* Ni2CuAl in I4/mmm: DFT (r2SCAN) density of states within about 0.2 eV of the Fermi level 0.307 states/eV per atom, mean Fermi velocity 7.070 10⁵ m/s
* TaAu in P4/nmm: SCAN density of states within about 0.2 eV of the Fermi level 0.720 states/eV per atom, mean Fermi velocity 5.446 10⁵ m/s
* tetragonal perovskite SrRuO$_{3}$ in I4/mcm, +1% biaxial (110) strain at constant perpendicular cell length: TASK density of states within about 0.2 eV of the Fermi level 0.277 states/eV per atom, spin polarisation near the Fermi level -68.64 %, largest spin moment on one atom 1.630 μB; vs observed: unstrained SrRuO3 (Pnma): ordered moment 1.4 μB (for Ru, neutron powder diffraction)
* Ca$_{2}$MgPd$_{2}$ in Immm: AM05 density of states within about 0.2 eV of the Fermi level 0.420 states/eV per atom
* Sc2B in R-3m, on the lattice of Y2B: DFT (r2SCAN) density of states within about 0.2 eV of the Fermi level 0.974 states/eV per atom, mean Fermi velocity 2.158 10⁵ m/s
* WMoSn in I4/mmm, P = 1.5 GPa: DFT (PBEsol) density of states within about 0.2 eV of the Fermi level 0.334 states/eV per atom
* Sc$_{4}$HfCu in P4/mmm: DFT (PBEsol) density of states within about 0.2 eV of the Fermi level 1.284 states/eV per atom, shear modulus (Hill average) 37.61 GPa, Young's modulus (Hill average) 95.69 GPa, elastic constant C11 124.5 GPa, elastic constant C12 36.03 GPa, elastic constant C13 50.15 GPa
* TaRhRu$_{2}$ in I$\bar{4}$m2: DFT (PBEsol) density of states within about 0.2 eV of the Fermi level 0.885 states/eV per atom, mean Fermi velocity 4.187 10⁵ m/s, shear modulus (Hill average) 148.1 GPa, Young's modulus (Hill average) 381.2 GPa, elastic constant C11 412.6 GPa, elastic constant C12 248.3 GPa
* MoTaAlC in P$\bar{6}$m2: LAK density of states within about 0.2 eV of the Fermi level 0.385 states/eV per atom
* Pd4NiAu in P4/mmm: DFT (PBEsol) density of states within about 0.2 eV of the Fermi level 1.229 states/eV per atom, spin polarisation near the Fermi level -43.12 %, shear modulus (Hill average) 62.89 GPa, Young's modulus (Hill average) 170.8 GPa, elastic constant C11 288.3 GPa, elastic constant C12 135.2 GPa
* Ag$_{5}$Al in P4/mmm, +1.5% axial strain along [100] at fixed cross-section: DFT (r2SCAN) density of states within about 0.2 eV of the Fermi level 0.275 states/eV per atom, energy relative to the unstrained cell 1.805 meV/atom, uniaxial stress, positive in tension 2.081 GPa
* Ta$_{2}$WGe$_{2}$Si$_{4}$ in C222: DFT (PBEsol) density of states within about 0.2 eV of the Fermi level 0.239 states/eV per atom
* YCu$_{4}$Zn$_{2}$ in I4/mmm: BLYP density of states within about 0.2 eV of the Fermi level 0.461 states/eV per atom
* PtTe$_{2}$ in P$\bar{3}$m1, uniaxial strain ε = -1% along [11$\bar{2}$0]: DFT (LDA) density of states within about 0.2 eV of the Fermi level 0.430 states/eV per atom, mean Fermi velocity 6.032 10⁵ m/s, energy relative to the unstrained cell 0.823 meV/atom, uniaxial stress, positive in tension -1.005 GPa
* PbP in P$\bar{3}$m1: r2SCAN+rVV10 (remark: doubtful) density of states within about 0.2 eV of the Fermi level 0.518 states/eV per atom
* MoNiCu in P$\bar{6}$m2: DFT (LDA) density of states within about 0.2 eV of the Fermi level 0.375 states/eV per atom, mean Fermi velocity 4.779 10⁵ m/s
* InTiAl$_{2}$Sb$_{4}$ in I$\bar{4}$: LAK (remark: doubtful) density of states within about 0.2 eV of the Fermi level 0.451 states/eV per atom
* La$_{2}$Rh$_{3}$Al in R$\bar{3}$m: DFT (PBEsol) density of states within about 0.2 eV of the Fermi level 0.400 states/eV per atom, shear modulus (Hill average) 44.60 GPa, Young's modulus (Hill average) 119.6 GPa, elastic constant C11 202.1 GPa, elastic constant C12 60.41 GPa, elastic constant C13 93.62 GPa
* Hf2IrCu in Fm-3m: HLE17 density of states within about 0.2 eV of the Fermi level 0.801 states/eV per atom, mean Fermi velocity 3.677 10⁵ m/s
* YTaB$_{4}$ in P6/mmm: LDA (VWN)+SOC density of states within about 0.2 eV of the Fermi level 0.149 states/eV per atom
* Ag$_{4}$Zn$_{2}$InGa in Cmmm: hybrid DFT (HSE06) density of states within about 0.2 eV of the Fermi level 0.238 states/eV per atom
* EuZn3In in I4mm: hybrid DFT (HSE06) density of states within about 0.2 eV of the Fermi level 0.416 states/eV per atom, spin polarisation near the Fermi level -0.88 %, largest spin moment on one atom 7.015 μB
* Ni5PTe2 in I4/mmm: hybrid DFT (HSE06) density of states within about 0.2 eV of the Fermi level 0.364 states/eV per atom
* PdInNiSn$_{2}$ in P3m1: rMS-RPBEl density of states within about 0.2 eV of the Fermi level 0.521 states/eV per atom